HSE06 hybrid DFT predicts that K3DyV2O8 in P-3m1 (remark: 4f levels left out) has a theoretical direct band gap of 5.10 eV.
HSE06 hybrid DFT predicts that TlAc3O6 in Cmc21 has a theoretical direct band gap of 3.09 eV.
HSE06 hybrid DFT predicts that MgHg3Te4 in #215 has a theoretical direct band gap of 0.77 eV.
HSE06 hybrid DFT gives Te2Se in P63mc a theoretical direct band gap of 0.85 eV.
HSE06 hybrid DFT gives Sr3Sc4O9 in #146 a theoretical direct band gap of 5.17 eV, a D_calc of 4.46 g cm⁻³ and an energy above the convex hull of competing phases of 37 meV per atom.
HSE06 hybrid DFT predicts that BaY2MgO5 in #62 has a theoretical direct band gap of 5.04 eV, a theoretical SOC-corrected band gap of 5.04 eV, a D_calc of 5.63 g cm⁻³ and an energy above the convex hull of competing phases of 27 meV per atom.
HSE06 hybrid DFT predicts that Mg4Te3Se in #115 has a theoretical direct band gap of 3.03 eV, a theoretical SOC-corrected band gap of 2.75 eV, a D_calc of 3.65 g cm⁻³ and an energy above the convex hull of competing phases of 15 meV per atom.
HSE06 hybrid DFT predicts that Ca3FeRhO6 in #167 has a theoretical direct band gap of 2.81 eV and a theoretical SOC-corrected band gap of 2.79 eV.
r2SCANh gives HgZn3O4 in Pmn21 a theoretical direct band gap of 0.89 eV, a D_calc of 7.38 g cm⁻³ and an energy above the convex hull of competing phases of 56 meV per atom.
r2SCANh gives calcite LuBO3 in R-3c a theoretical direct band gap of 7.13 eV, a D_calc of 6.91 g cm⁻³ and an energy above the convex hull of competing phases of 17 meV per atom. Measurements on LuBO3 (phase not stated) find a density of 6.9 g/cm³.
r2SCANh predicts that Hf2ON2 in #1 has a theoretical direct band gap of 3.22 eV, a theoretical SOC-corrected band gap of 3.02 eV, a D_calc of 10.52 g cm⁻³ and an energy above the convex hull of competing phases of -2 meV per atom.
r2SCAN+rVV10 predicts that Sb4Te3Se3 in #8 has a theoretical direct band gap of 0.23 eV.
HSE06 hybrid DFT gives BaW2O6 in #12 a theoretical direct band gap of 2.60 eV, a D_calc of 7.35 g cm⁻³ and an energy above the convex hull of competing phases of 56 meV per atom.
HSE06 hybrid DFT predicts that stannite Cu2HgGeS4 in #121 has a theoretical direct band gap of 1.18 eV, a D_calc of 5.44 g cm⁻³ and an energy above the convex hull of competing phases of -21 meV per atom. When Cu2HgGeS4 (I-42m) is measured, the density is 5.5339 g/cm³ (low-temperature tetragonal, calculated from X-ray cell). When Cu2HgGeS4 (high-temperature orthorhombic, Pmn21) is measured, the band gap is 1.6 eV.
PBE0 predicts that X2-type Dy2SiO5 (remark: 4f levels left out) has a theoretical direct band gap of 7.09 eV.
HSE06 hybrid DFT predicts that Cd4TeSe3 in #25 has a theoretical direct band gap of 1.28 eV.
HSE06 hybrid DFT gives CaFeOSe in #62 a theoretical direct band gap of 3.10 eV and a theoretical SOC-corrected band gap of 3.03 eV. Experimentally, it has an optical gap of 1.83 eV (taking the gap as indirect, at room temperature, by optical absorption, on a single crystal). Experimentally, CaFeOSe (polar orthorhombic layered polymorph (Cmc21)) has a band gap of 2.11 eV (powder, diffuse reflectance UV-visible spectroscopy).
HSE06 hybrid DFT gives Zn2SnSiAs4 in #82 a theoretical direct band gap of 1.37 eV.
r2SCAN meta-GGA gives Cu3SbS3 in P212121 a theoretical direct band gap of 1.41 eV. In experiments on Cu3SbS3 (I-43m), the band gap is 1.0 eV (approximate).
HSE06 hybrid DFT predicts that kesterite Cu2BeSnSe4 has a theoretical direct band gap of 1.23 eV.
HSE06 hybrid DFT gives Rh2O3 in R-3c a theoretical direct band gap of 2.71 eV. In the lab, Rh2O3 (III, Pbca) shows a band gap of 1.2 eV.
B3LYP predicts that Zr2SnO6 in #162 has a theoretical direct band gap of 4.62 eV, a theoretical SOC-corrected band gap of 4.22 eV, a D_calc of 5.83 g cm⁻³ and an energy above the convex hull of competing phases of 176 meV per atom.
HSE06+D3 predicts that IrTe6Br3 in R-3c has a theoretical direct band gap of 1.86 eV, a D_calc of 6.87 g cm⁻³ and an energy above the convex hull of competing phases of -24 meV per atom.
r2SCAN+U predicts that NbV3O8 in #65 has a theoretical direct band gap of 0.38 eV.